## Br2Cl4Rb2V [I4/mmm, No. 139]
MACE-MPA-0 (machine-learned potential) results
average volume per atom: 31.4 Å³/atom

## Ru3GeSi2 [P4/mmm]
PET-MAD-S 1.6 (machine-learned potential) results
average volume per atom: 12.8 Å³/atom

## Cu2Fe4ScZr5 [I4/mmm, No. 139]
DFT-PBEsol results
average volume per atom: 15.7 Å³/atom

## Pd2Ag2Zn [I4/mmm]
r2SCAN+SOC results
average volume per atom: 15.4 Å³/atom

## Ti2ZrS3Se3 [R3]
rev-vdW-DF2 results
average volume per atom: 21.4 Å³/atom

## AlAs5Ga4 [Imm2, No. 44]
DFT (r2SCAN) results
average volume per atom: 22.8 Å³/atom

## Ge5SiTi3 [C2, No. 5]
PET-MAD-S 1.6 (machine-learned potential) results
average volume per atom: 15.5 Å³/atom

## MoO8Sr4W [Cmmm, No. 65]
AM05 results
remark: doubtful
average volume per atom: 14.0 Å³/atom

## Mo2SSe3 [Pmn21, No. 31]
r2SCAN+rVV10 results
average volume per atom: 20.0 Å³/atom

## HfSTe [P2/m, No. 10]
r2SCAN+D3(BJ) results
average volume per atom: 26.7 Å³/atom

## GaGeY [P3m1, No. 156]
DFT (r2SCAN) results
average volume per atom: 21.0 Å³/atom

## Au2GaZr [Fm-3m, No. 225]
r2SCAN+SOC results
average volume per atom: 18.0 Å³/atom

## CHf2N3Ta2 [P-3m1, No. 164]
DFT-PBEsol results
average volume per atom: 11.0 Å³/atom

## Ir4Sb4ScTa2Y [Pm, No. 6]
hybrid DFT (HSE06) results
average volume per atom: 20.6 Å³/atom

## Ge3Hf3Ti2Zr [Amm2, No. 38]
DFT-PBEsol results
average volume per atom: 18.0 Å³/atom

## K3YCl6 [R-3]
DFT-PBEsol results
average volume per atom: 32.0 Å³/atom

## AgScSn [P-6m2, No. 187]
vdW-DF2 results
average volume per atom: 23.0 Å³/atom
observed: AgScSn (P-62m): volume = 20.94 Å³/atom (293 K, diffraction)

## Co2Ga3V [P4/mmm, No. 123]
DFT-PBEsol results
average volume per atom: 12.2 Å³/atom

## AuZn2Zr [F-43m, No. 216]
r2SCAN+rVV10+SOC results
average volume per atom: 16.7 Å³/atom

## Li2N2U [P-3m1, No. 164]
PBEsol+D4 results
average volume per atom: 11.1 Å³/atom

## Ag2GeTe3 [Cmc21, No. 36]
hybrid DFT (HSE06) results
average volume per atom: 31.6 Å³/atom

## nickel phosphorus triselenide [C2/m, No. 12]
rVV10 results
remark: not the ground state
average volume per atom: 22.0 Å³/atom

## AgAl3Ga3Sr [P4mm, No. 99]
PET-OMAD-S (machine-learned potential) results
average volume per atom: 20.0 Å³/atom

## Sn2Te5 [C2/m, No. 12]
DFT (r2SCAN) results
average volume per atom: 36.8 Å³/atom